* Mg4SnN4 (P-43m): DFT-PBEsol harmonic mean of the directional hole effective masses 2.232 m_0, VRH shear modulus G 79.08 GPa, Young's modulus (Voigt–Reuss–Hill average) 193.9 GPa, single-crystal elastic constant C11 226.7 GPa, single-crystal elastic constant C12 63.37 GPa
* KMgBi (P4/nmm), +0.75% shear strain between [100] and [001]: DFT-PBE min. optical phonon freq. at Γ (imag. as negative) 52.55 cm⁻¹
* Ta2WS6 (Cm), biaxially strained by +1% in the (001) plane: DFT (LDA) calculated Eg 0.0 eV
* Zr2PbSiO8 (I-4m2), ε_[001] = +2.4%, uniaxial: DFT-PBEsol unit cell dimension a 6.716 Å, lattice parameter c 6.651 Å, density 6.042 g/cc, mean nearest-neighbor separation 1.889 Å, minimum first-shell distance around Si 1.665 Å, d_max from Si to its first coordination shell 1.665 Å
* SnSSe (C2/m), ε_[010] = -1%, uniaxial: PBE+D3(BJ) strain energy per atom 0.834 meV atom⁻¹, longitudinal stress in uniaxial tension (+) or compression (−) -1.047 GPa
* FeCoNi (P3m1): RPBE mean density of states in a window of roughly ±0.2 eV centred on EF 1.204 states/eV per atom, average electron speed at the Fermi level 2.477 10⁵ m/s, spin polarization near EF -72.85 %, maximum atom-resolved spin moment 2.561 μB
* CaC2-type LaC2, P = 2 GPa: DFT-PBE bulk resistivity × MFP, basal plane 14.33 10⁻¹⁶ Ω m², c-axis resistivity–mean free path product 9.665 10⁻¹⁶ Ω m²
* Ti6GaAs (P-6m2), biaxially strained by +2% in the (0001) plane: DFT-PBEsol ε⊥ (normal to the (0001) plane) -1.374 %
* C, atomically thin sheet, biaxial in-plane strain ε = +1.2%: CHGNet 0.3.0 (machine-learned potential) strain energy per atom 7.424 meV atom⁻¹, mean in-plane stress (σxx + σyy)/2 (negative in compression) 4.264 N/m
* HfTiSi2O8 (Pm): DFT-PBE minimum first-shell distance around Ti 1.914 Å, d_max from Ti to its first coordination shell 2.045 Å
* Ga2AlP3 (P3m1): PBE+D3 calculated smallest direct gap 2.061 eV
* Ba2BiNbO6 (Amm2), at 7.5 GPa: DFT-r2SCAN (remark: doubtful) calculated Eg 0.0 eV; vs measured: Ba2BiNbO6 (double perovskite, R-3): band gap 2.8 eV (film, 300 K, UV-vis-NIR absorption)
* HfSiC2 (P63mc), biaxially strained by +0.5% in the (10-10) plane: DFT-PBEsol lattice parameter c 10.77 Å, density 7.330 g/cc, mean nearest-neighbor separation 1.947 Å, minimum first-shell distance around Hf 2.077 Å, d_max from Hf to its first coordination shell 2.232 Å, ε⊥ (normal to the (10-10) plane) -0.389 %
* InGaSe2, sheet: PBE+D3(BJ) (remark: without LO-TO splitting) ω_max(Γ) 278 cm⁻¹
* hexagonal InGaO3: DFT (LDA) electron effective mass 0.19 m_0
* NaSnP (P63mc): DFT (LDA) formation energy -0.3 eV per atom
* Zr2S3Se, sheet, on the lattice of Sn2S3Se: DFT (LDA) E_vac − E_VBM 6.3 eV
* GaAl4N5 (R3m): DFT (LDA) formation energy -1.6 eV per atom
* Y2ScInN4 (R3m), [1-100]–[0001] shear strain: +0.75%: DFT-PBEsol calculated smallest direct gap 1.419 eV
* AgIn (P4/mmm), +1% equibiaxial strain in (100), other strain components zero: DFT-PBEsol mean density of states in a window of roughly ±0.2 eV centred on EF 0.335 states/eV per atom, average electron speed at the Fermi level 11.84 10⁵ m/s, strain energy per atom 1.959 meV atom⁻¹, mean in-plane stress σ∥ (positive = tensile) 1.487 GPa
* CrPCl (P-6m2), P = 4 GPa: rev-vdW-DF2 V/N 18 A^3/atom
* Ba3HfTi2O9 (Cmm2): PBE0 calculated Eg 4.5 eV
* BaCrNO5 (Cm): PBE+U unit cell dimension a 5.609 Å, cell parameter along the b axis 15.83 Å, lattice parameter c 5.971 Å, β (conventional cell) 92.90 °
* Y2InAl2N5 (R3m): DFT-PBEsol harmonic mean of the directional hole effective masses 0.626 m_0
* α-Sn (Fd-3m): DFT-PBE Hill-averaged Poisson ratio 0.259, empirically predicted hardness HV 3.101 GPa, isotropic aggregate VP 3.435 km/s, polycrystalline transverse sound velocity 1.958 km/s, elastic Debye temperature θD 194.8 K; vs measured: Debye temperature 210 K (gray, calorimetric, low-temperature limit); Sn (I41/amd): Poisson's ratio 0.33 (293 K, annealed), longitudinal speed of sound 3.32 km/s (polycrystal, 295 K), transverse speed of sound 1.67 km/s (298 K); Sn (bct, I41/amd): Vickers hardness 5 kgf/mm² (annealed)
* Hf2TiNbN4 (R3m): DFT-PBEsol unit cell dimension a 3.108 Å, lattice parameter c 30.49 Å, density 10.82 g/cc, mean nearest-neighbor separation 2.184 Å, minimum first-shell distance around Nb 2.203 Å, d_max from Nb to its first coordination shell 2.218 Å
* Mo4IrPt3 (Pmm2): DFT-PBE mean density of states in a window of roughly ±0.2 eV centred on EF 0.585 states/eV per atom
* GeSi5C6 (P3m1), ε_[11-20] = -1.5%, uniaxial: DFT (LDA) harmonic mean of the directional hole effective masses 0.588 m_0, strain energy per atom 3.492 meV atom⁻¹, longitudinal stress in uniaxial tension (+) or compression (−) -7.136 GPa
* MgIn2HfO6 (P-3m1), ε_[11-20] = +2.25%, uniaxial: DFT (LDA) electron effective mass 0.30 m_0
* MnS (P63/mmc): DFT (LDA) (remark: not the ground state; doubtful) average electron speed at the Fermi level 3.623 10⁵ m/s
* KSb2 (C2/m): DFT (LDA) formation energy -0.3 eV per atom
* Ru3Rh (P-6m2): DFT-r2SCAN (remark: without LO-TO splitting) ω_max(Γ) 265 cm⁻¹